Calculated properties

HgAl2Se2Te2 (space group C2)
functional: PBEsol
volume: 28.6 Å³ per atom

Pb3ZnSTeSe2 (space group Amm2)
functional: PET-OMAD-S (machine-learned potential)
volume: 28.5 Å³ per atom

Zn3HgS3Se (space group Amm2)
functional: PBEsol
volume: 21.4 Å³ per atom

In4AlP4Sb (space group Imm2)
functional: r²SCAN
volume: 26.2 Å³ per atom

Sr2Au4SnGe3 (space group P-4m2)
functional: r²SCAN
volume: 22.4 Å³ per atom

UWB4 (space group Cmmm)
functional: LDA
remark: doubtful
volume: 10.1 Å³ per atom

Ti3MoCo2 (space group P4/mmm)
functional: r²SCAN
volume: 13.8 Å³ per atom

La2YBiTe2 (space group C2)
functional: HISS
volume: 33.1 Å³ per atom

Ir3Rh3TiAl (space group Fmmm)
functional: PET-OMAD-S (machine-learned potential)
volume: 13.8 Å³ per atom

W3S2Se4 (space group P-6m2)
functional: r2SCAN+rVV10
volume: 20.4 Å³ per atom

InSO3H (space group P-1)
functional: SevenNet-0 (machine-learned potential)
volume: 13.4 Å³ per atom

ordered CaMg1.5Zn0.5 (space group P6_3/mmc)
functional: r²SCAN
volume: 25.7 Å³ per atom

HfFe5 (space group F-43m)
functional: PET-OMat-S (machine-learned potential)
volume: 12.9 Å³ per atom

TiV3Mo4Pd4 (space group I4mm)
functional: r2SCAN-L
volume: 15.0 Å³ per atom

Y5Ge4 (space group C2/m)
functional: PBEsol
volume: 23.0 Å³ per atom
expt.: Y5Ge4 (Pnma): volume 24.04 Å³/atom (298 K, diffraction)

CuZn2BSe4 (space group C2)
functional: MACE-MPA-0 (machine-learned potential)
volume: 20.5 Å³ per atom